crystal & space group & case & functional & remark & result & lab value \\
\hline
Ba$_{2}$SrWO$_{6}$ & R-3 & - & PET-MAD-S 1.6 (machine-learned potential) & - & mean atomic volume 16 Å³/atom & - \\
ordered Sn$_{0.5}$Si$_{2.5}$C & Cm & (001)-plane biaxial strain: -1.5% & r²SCAN & - & maximum first-shell bond length around silicon 2.329 Å; ε$_{⊥}$ (normal to the (001) plane) 0.983 % & - \\
Ge$_{2}$N$_{2}$O & C2/m & - & PBE & - & G$_{VRH}$ 114.1 GPa; VRH Young's modulus 283.9 GPa; relative total energy (Cmc21 phase taken as zero) 124.0 meV per atom & - \\
Mn$_{3}$Co$_{3}$GaSn & P4mm & - & SevenNet-l3i5 (machine-learned potential) & - & lowest Γ-point phonon frequency excluding acoustic modes (imaginary reported as negative) 99.42 cm^-1 & - \\
MoCo2 & Fd-3m & - & PBEsol & - & electronic DOS in a window of about ±0.2 eV centered on the Fermi energy 1.704 states/eV per atom; electron spin polarization in an energy window around E$_{F}$ -17.00 %; largest atomic spin magnetic moment 0.517 Bohr magnetons & - \\
Ga$_{2}$Al$_{2}$SiO$_{8}$ & C2/m & - & PBEsol & doubtful & hole effective mass (harmonic mean over directions) 4.054 m0 & - \\
ordered Sc$_{0.5}$Ga$_{0.5}$N & P3m1 & - & rSCAN & - & hole effective mass (harmonic mean over directions) 2.485 m0 & - \\
Mg$_{4}$CuGaO$_{6}$ & P2/m & external pressure of 2 GPa & PBEsol & - & mean atomic volume 9 Å³/atom & - \\
PrHg$_{2}$ & P6/mmm & - & r²SCAN & not the ground state & largest atomic spin magnetic moment 2.142 Bohr magnetons & - \\
Sn2SSe & R-3m & - & PBE & - & density ρ 5.497 g/cm³; mean nearest-neighbour distance 2.955 Å; length of lattice vector a 4.208 Å; unit-cell parameter c 20.60 Å; average nearest-neighbor distance at the 6-coordinate Sn site 2.975 Å & - \\
rock-salt PbSe & Fm-3m & - & PBEsol & without LO-TO splitting & maximum zone-center phonon frequency (no LO-TO splitting) 49 cm^-1 & zone-centre TO phonon = 5.5 meV (rock-salt) \\
Pb2TiSnO6 & Pmm2 & - & LDA & - & ΔE$_{f}$ -2.1 eV per atom & - \\
TiSnSi$_{2}$O$_{8}$ & P-4m2 & - & PBEsol & doubtful & average nearest-neighbor distance at the 4-coordinate Ti site 1.803 Å & - \\
ordered Mg$_{0.25}$Zn$_{0.75}$O & I-42m & (100)-plane biaxial strain: +1.5% & PBE & without LO-TO splitting & maximum zone-center phonon frequency (no LO-TO splitting) 511 cm^-1 & - \\
tin arsenide & Fm-3m & using the SnP cell parameters & r²SCAN & - & electronic DOS in a window of about ±0.2 eV centered on the Fermi energy 0.271 states/eV per atom; average electron speed at the Fermi level 16.42 10⁵ m/s & - \\
CsCl-type YCu & - & - & r²SCAN & - & mean atomic volume 21 Å³/atom & - \\
TiO2(B) & C2/m & +1.5% biaxial strain in the (001) plane & rigid-ion Morse (force field) & doubtful: it relaxed to a cell whose proportions differ from the given one's by over 8% & mean atomic volume 12 Å³/atom & unstrained TiO2 (P42/mnm): volume = 10.38 Å³/atom (diffraction) \\
Hf$_{4}$Ti$_{3}$C$_{3}$N$_{4}$ & I4mm & - & PET-OMat-S (machine-learned potential) & - & mean atomic volume 11 Å³/atom & - \\
orthorhombic tungsten ditelluride & - & (001)-plane biaxial strain: -2.4% & MS2 & - & electronic DOS in a window of about ±0.4 eV centered on the Fermi energy 0.228 states/eV per atom & - \\
PdPt2Se3 & Cmc21 & - & PBE & - & mean atomic volume 19 Å³/atom & - \\
B$_{4}$N$_{3}$As & P-6m2 & using the B$_{4}$N$_{3}$P cell parameters & MACE-MPA-0+D3(BJ) (machine-learned potential) & without LO-TO splitting & maximum zone-center phonon frequency (no LO-TO splitting) 1749 cm^-1 & - \\
HgClI & P-4m2 & - & LDA & doubtful: it relaxed to a cell whose proportions differ from the given one's by over 8% & mean atomic volume 31 Å³/atom & - \\
beta-magnesium arsenide & P-3m1 & - & B3LYP & - & calculated E$_{g}$ (direct) 2.235 eV & Mg3As2 (cubic, Ia-3): band gap = 2.6 eV \\
Sc2InGaN4 & P2/m & - & HSE06 & - & calculated band gap 2.8 eV & - \\